Simulation summary

Calculations on C14H24Si2 [C2/m, no. 12] with r2SCAN+D3(BJ) (remark: doubtful: two programs disagree under rVV10) yield an average electron effective mass of 2.67 m_e.

With LDA, we obtain for MgLaPtIn3 [Pmma] an average DOS within approximately ±0.4 eV of the Fermi level of 0.386 states/eV per atom.

With PBEsol, we obtain for IrRu5 [Cmmm, no. 65] an average DOS within approximately ±0.2 eV of the Fermi level of 0.995 states/eV per atom.

Calculations on MnPt14Sn [P4/mmm, no. 123] with HSE06 (remark: doubtful: it includes the strain energy of another functional's geometry) yield a formation energy per atom of -0.28 eV/atom.

With B1WC, we obtain for C2H10BN [P21/c, no. 14] (at a pressure of 3 GPa) a theoretical E_g (direct) of 7.769 eV.

Calculations on Mg5Pd4Pt [P4/mmm] (+2.25% shear strain between [100] and [001]) with N12-SX (remark: doubtful) yield an average DOS within approximately ±0.2 eV of the Fermi level of 0.209 states/eV per atom.

With r²SCAN, we obtain for Ag2PbSnTe4 [Fmm2, no. 42] an average electron effective mass of 0.73 m_e.

Calculations on AlGaMgPd5 [I4mm, no. 107] with HSE06 yield a theoretical bandgap energy of 0.00 eV.

With PBEsol, we obtain for ordered Mg0.125Zn0.875Te [I-42m, no. 121] an average electron effective mass of 0.09 m_e.

Calculations on Ag3AsS4 [Pmn21, no. 31] (at a pressure of 0.5 GPa) with HSE06 yield a d_max from As to its first coordination shell of 2.186 Å and a volume strain ε_V of -1.014 %.

With r²SCAN, we obtain for Pd7V [I4/mmm, no. 139] (+3% equibiaxial strain in (110), other strain components zero) (remark: doubtful: the average over energy may be far from the value at the Fermi level itself, and can even change the other way) an average DOS within approximately ±0.2 eV of the Fermi level of 0.952 states/eV per atom.

With HSE03, we obtain for Ge2Pt2Zn [P-3m1, no. 164] (at a pressure of 2 GPa) an average volume per atom of 16.6 Å^3/atom.

Calculations on GeLiZr [I4/mmm, no. 139] with PBEsol yield an average volume per atom of 17.4 Å^3/atom.

With MEAM (force field), we obtain for B19 PtV (+3.6% uniaxial deformation along [100], cell otherwise fixed) a strain energy per atom of 24.13 meV/atom and an applied uniaxial stress (σ > 0 for tension) of 13.63 GPa.

Calculations on Li3SeH [Pm-3m] (-0.5% biaxial strain in the (111) plane) with HSE06 yield a unit-cell parameter a of 3.906 Å, a D_calc of 2.809 g cm⁻³, an average nearest-neighbor distance of 2.114 Å, a minimum first-shell coordination distance d_min of H of 1.953 Å, a d_max from H to its first coordination shell of 1.953 Å and a (111) out-of-plane strain of 0.056 %. When unstrained Li3SeH (cubic antiperovskite, Pm-3m) is measured, a = 3.974 Å (300 K, powder XRD).

With DD-r2SCANH, we obtain for HgSiCl6 [R-3] a theoretical E_g (direct) of 3.614 eV.